Calculations on a sheet of HfZrS2Se2 (+2% biaxial strain in its plane) with DFT-PBE (remark: doubtful) yield an E_vac − E_VBM of 6.03 eV.
Calculations on hexagonal chromium nitride in P6̄m2 (biaxially strained by -1.2% in the (112̄0) plane) with DFT-PBE yield a strain perpendicular to the (112̄0) plane of 0.619 %.
With PW91, we obtain for monoclinic GeMgO₂ in P2₁/m (cell parameters taken from SnMgO₂) a mh* (harmonic average over directions) of 1.109 m0.
With MACE-MPA-0 (machine-learned potential), we obtain for cubic CaY₂Se₄ in Fd3̄m (remark: without LO-TO splitting) an ω_max(Γ) of 206 1/cm.
Calculations on orthorhombic PtCo₃Fe₂ in Cmmm (+1.6% biaxial strain in (100), no Poisson relaxation) with DFT-PBEsol yield a calculated energy band gap of 0.00 eV.
With PET-MAD-S 1.6 (machine-learned potential), we obtain for Ta2NbWAl12 in Pmmm (at 20 GPa) a volume per atom of 13.7 Å^3/atom.
Calculations on monoclinic ordered Cs₀.₅Rb₀.₅I₄ in Pc with DFT-PBE yield a shortest I–neighbor distance in the first coordination shell of 2.832 Å and a longest I–neighbour distance in the first coordination sphere of 3.288 Å.
Calculations on orthorhombic ordered AlP₀.₂₅As₀.₇₅ in Amm2 with DFT-PBE yield a B0 of 70 GPa.
With Stillinger-Weber (force field), we obtain for tetragonal ordered Cd₀.₅Hg₀.₅Se in P4̄m2 (remark: without LO-TO splitting) an ω_max(Γ) of 243 1/cm.
Calculations on hexagonal WPBr in P6̄m2 with DFT (LDA) yield an electronic DOS in a window of about ±0.2 eV centered on the Fermi energy of 0.805 states/eV per atom.
Calculations on tetragonal ordered Ba₀.₅Sr₀.₅HfO₃ in P4/mmm (biaxially strained by -0.8% in the (110) plane) with RPBE yield an electron effective mass m* of 0.49 m0.
Calculations on Ca2RuNbO6 in I4/m with SevenNet-l3i5 (machine-learned potential) yield a volume per atom of 12.3 Å^3/atom.
Calculations on Sr2RuNbO6 in I4/m (-0.8% biaxial strain in the (001) plane) with DFT (r2SCAN) yield a net magnetic moment μ of 0.10 μB per atom.
With GFN1-xTB (tight binding), we obtain for tetragonal ordered In₀.₅Ga₀.₅N in P4̄m2 (biaxially strained by +0.5% in the (001) plane) an E(ε) − E(0) of 0.271 meV/atom and a half-trace of the in-plane stress tensor (compression negative) of 0.564 GPa.
With DFT (r2SCAN), we obtain for Cd3PbS4 in Pm-3m a crystal density of 6.364 g/cm3, an average nearest-neighbor distance of 2.799 Å, a unit-cell parameter a of 5.599 Å and a ⟨dNN⟩ (Pb site, 3-fold coordination) of 2.799 Å.
Calculations on monoclinic SnHf₂WS₈ in C2/m with PET-OMAD-S (machine-learned potential) yield a G_VRH of 23.50 GPa and a Young's modulus (Voigt–Reuss–Hill average) of 56.72 GPa.
Calculations on orthorhombic TiSnBa₂O₆ in Amm2 with WC yield a calculated energy band gap of 2.13 eV.
With PET-MAD-S 1.6 (machine-learned potential), we obtain for tetragonal ScNa₃F₂I₄ in I4/mmm (remark: without LO-TO splitting) an ω_max(Γ) of 552 1/cm.
With PET-OMAD-S (machine-learned potential), we obtain for hexagonal ordered Hf₀.₅Ti₀.₅N in P6̄m2 a G_VRH of 149.6 GPa, a Young's modulus (Voigt–Reuss–Hill average) of 372.5 GPa, an elastic stiffness c11 of 469.1 GPa, an elastic stiffness c12 of 154.5 GPa, an elastic stiffness c13 of 105.1 GPa and an elastic stiffness c33 of 519.7 GPa.
Calculations on NaLa4FeO8 in Cmmm with PBE+U yield a volume per atom of 14.4 Å^3/atom.
Calculations on monoclinic ordered Ta₀.₅Nb₀.₅SbO₅ in Pm (biaxially strained by +1.5% in the (100) plane) with GLLB-SC yield a calculated energy band gap of 3.03 eV.
Calculations on rhombohedral ordered In₀.₂Ga₀.₈As in R3m with MACE-MPA-0 (machine-learned potential) yield a volume per atom of 24.9 Å^3/atom.
Calculations on orthorhombic niobium(V) oxide in Pmmn (biaxially strained by +1.5% in the (010) plane) with DFT (r2SCAN) yield a volume per atom of 14.3 Å^3/atom. When unstrained Nb2O5 (C2/c) is measured, the volume is 11.91 Å³/atom (diffraction).
Calculations on AgInBi in Imm2 (-1% uniaxial strain along [010]) with DFT (r2SCAN) (remark: doubtful) yield an E(ε) − E(0) of 0.214 meV/atom.